Computed values

DFT-r2SCAN predicts that Ti$_{8}$CuNi$_{2}$Pt (I4/mmm) has a theoretical band gap of 0.00 eV.
DFT-HSE06 gives Mn3PtNi4 (C2/m) a theoretical band gap of 0.00 eV.
HSEsol gives a two-dimensional (2D) nanosheet of Po$_{3}$Bi$_{2}$ (R$\bar{3}$m) (3 monolayers) a theoretical band gap of 0.29 eV.
DFT-HSE06 gives the (110) surface of YSO (Cmce) (5.1 Å film) a theoretical band gap of 3.34 eV.
Measurements on Cd0.8Hg0.2Te (alloy, F-43m) find a band gap of 1.05 eV (300 K, optical transmission). BEEF-vdW predicts that ordered Cd$_{0.8}$Hg$_{0.2}$Te (I$\bar{4}$m2) has a theoretical band gap of 0.38 eV.
rev-vdW-DF2 gives Te$_{2}$O$_{2}$SeS (Pm) (remark: doubtful: it relaxed to a cell whose proportions differ from the given one's by over 8%) a theoretical band gap of 1.20 eV.
In experiments on SrZn2P2 (P-3m1), the optical gap is 1.7 eV (an indirect gap, at an unstated temperature, from a diffuse-reflectance Tauc plot, on a powder). TM gives SrZn$_{2}$P$_{2}$ (I4/mmm) a theoretical band gap of 0.27 eV.
DFT-r2SCAN gives Ni$_{5}$Si$_{2}$ (Cccm) a theoretical band gap of 0.00 eV.
DFT-HSE06 gives the CaNiO$_{3}$ (1 0 0) surface (I4/mcm) (10.1 Å slab) a theoretical band gap of 0.00 eV.
DFT-HSE06 gives V$_{5}$W$_{4}$Ru (P4/mmm) a theoretical band gap of 0.00 eV.
DFT-HSE06 predicts that CaIrGa$_{6}$ (P4/mmm) has a theoretical band gap of 0.00 eV.
r2SCAN0 predicts that MnZnGa$_{4}$O$_{8}$ (F$\bar{4}$3m) has a theoretical band gap of 4.01 eV.
DFT-HSE06 gives CaTeMoO6 (P-421m) a theoretical band gap of 4.36 eV.
DFT-HSE06 gives In$_{2}$Te (Cmcm) a theoretical band gap of 0.00 eV.
DFT-r2SCAN gives Ta$_{2}$V$_{2}$C$_{3}$ (P$\bar{1}$) a theoretical band gap of 0.00 eV.
DFT-HSE06 predicts that cobalt monosilicide (P2$_{1}$/c) has a theoretical band gap of 0.00 eV.
HSEsol gives the Ti$_{3}$Sn (0 1 0) surface (Cmcm) (10.4 Å slab) a theoretical band gap of 0.00 eV.
OFR2 gives the Pt$_{2}$Sn$_{5}$ (10$\bar{1}$1) surface (R$\bar{3}$m) (11.7 Å slab) a theoretical band gap of 0.00 eV.
HSE12s predicts that the YZrCo$_{2}$ (1 1 0) surface (P4/mmm) (6.8 Å slab) has a theoretical band gap of 0.00 eV.
HISS gives the BaPt$_{2}$Ga$_{2}$ (1 0 0) surface (P4/nmm) (4.4 Å slab) a theoretical band gap of 0.00 eV.
rMS-RPBEl gives ZrTi$_{3}$Nb$_{3}$ (P2$_{1}$/m) a theoretical band gap of 0.00 eV.
DFT-HSE06 predicts that the Pb$_{3}$Se$_{2}$Te (11$\bar{2}$0) surface (P$\bar{3}$m1) (8.8 Å slab) has a theoretical band gap of 1.62 eV.
BEEF-vdW gives the Cd$_{2}$ZnS$_{2}$Te (0 1 0) surface (Cm) (4.1 Å slab) a theoretical band gap of 2.23 eV.
Experiment gives bulk BeGeN2 (Pmc21) a band gap of 4.9 eV (powder, diffuse reflectance). HSE12 gives the chalcopyrite BeGeN$_{2}$ (1 1 0) surface (4.4 Å slab) a theoretical band gap of 2.68 eV.